- SnSi3 in #42: PW91 (remark: doubtful: it includes the strain energy of another functional's geometry) formation energy per atom 0.19 eV atom⁻¹
- orthorhombic Sr2Ge in Pnma: PBE formation energy per atom -0.53 eV atom⁻¹
- TiSnPt2S2Se6 in #8: LDA (remark: doubtful: it includes the strain energy of another functional's geometry) formation energy per atom -0.56 eV atom⁻¹
- W2Mo2SeTe7 in #6: PBE (remark: doubtful: it includes the strain energy of another functional's geometry) formation energy per atom -0.18 eV atom⁻¹
- Mg2Zn3S3Se2 in #160: optB88-vdW (remark: doubtful: it includes the strain energy of another functional's geometry) formation energy per atom -1.09 eV atom⁻¹
- FeTeS in #31: LAK (remark: doubtful: it includes the strain energy of another functional's geometry) formation energy per atom 0.05 eV atom⁻¹
- Hf4Ta2In5 in #15: PBE formation energy per atom -0.04 eV atom⁻¹
- molybdenum mononitride in #139: PBEsol formation energy per atom -0.28 eV atom⁻¹ [experiment: MoN (phase not stated): formation enthalpy = -17 kcal/mol]
- FeB-type titanium monosilicide in #62: optB88-vdW (remark: doubtful: it includes the strain energy of another functional's geometry) formation energy per atom -0.70 eV atom⁻¹ [experiment: formation enthalpy = -39.2 kcal/mol (orthorhombic)]
- La2CoNi in #160: PET-OMat-S (machine-learned potential) formation energy per atom -0.19 eV atom⁻¹
- YSc2N3 in Immm: MACE-MPA-0+D3(BJ) (machine-learned potential) formation energy per atom -1.99 eV atom⁻¹
- Zn4SO3 in #215: PBE formation energy per atom -1.20 eV atom⁻¹
- Na2Li4MnCl8 in I4/mmm: RPBE (remark: doubtful: it includes the strain energy of another functional's geometry) formation energy per atom -1.62 eV atom⁻¹
- Sb4Se3Te3 in #6, 2D sheet, 1L: LDA (remark: doubtful: it includes the strain energy of another functional's geometry) formation energy per atom -0.07 eV atom⁻¹
- Co3Pt2Cu3 in #115: PBE formation energy per atom -0.01 eV atom⁻¹
- GeSb2SeTe3 in #160: rev-vdW-DF2 formation energy per atom -0.15 eV atom⁻¹
- MgZnInAl3O8 in #8: MACE-MPA-0 (machine-learned potential) formation energy per atom -2.58 eV atom⁻¹
- silicon dioxide in #9: LAK (remark: doubtful: it includes the strain energy of another functional's geometry) formation energy per atom -3.06 eV atom⁻¹ [experiment: formation enthalpy = -3.135 eV/atom (298.15 K, assessed thermochemical data)]
- Mg3LiAu2 in P-3m1: PBE (remark: doubtful: it includes the strain energy of another functional's geometry) formation energy per atom -0.55 eV atom⁻¹
- AlGa3As4 in Cm: PBEsol+D3 formation energy per atom -0.35 eV atom⁻¹
- GaAlPSb in #160: PBEsol (remark: doubtful: it includes the strain energy of another functional's geometry) formation energy per atom -0.25 eV atom⁻¹
- SnGeSi2O8 in #5: vdW-DF2 formation energy per atom -2.04 eV atom⁻¹
- PtFeCo5Ni in #71: PBEsol formation energy per atom -0.01 eV atom⁻¹
- La3YAl8 in P-4m2: PET-OMAD-S (machine-learned potential) formation energy per atom -0.46 eV atom⁻¹
- BaZrAl4Si4 in P2/m: RPBE (remark: doubtful: it includes the strain energy of another functional's geometry) formation energy per atom -0.16 eV atom⁻¹
- In3GaAlPAs4 in #8: r2SCAN formation energy per atom -0.44 eV atom⁻¹
- Al3In3Ga2P6As2 in #1: PBEsol formation energy per atom -0.36 eV atom⁻¹
- NiAuSn8 in #21: PBEsol (remark: doubtful: it includes the strain energy of another functional's geometry) formation energy per atom -0.09 eV atom⁻¹
- Y2Ga3Al3N8 in Pm: PET-OMat-S (machine-learned potential) formation energy per atom -0.99 eV atom⁻¹
- Mg16ScAl12 in #217: LDA (remark: doubtful: it includes the strain energy of another functional's geometry) formation energy per atom -0.04 eV atom⁻¹
- BeZnSTe in #8: PET-OMat-S (machine-learned potential) formation energy per atom -0.61 eV atom⁻¹
- TaNbW2O8 in #35: PBEsol formation energy per atom -2.33 eV atom⁻¹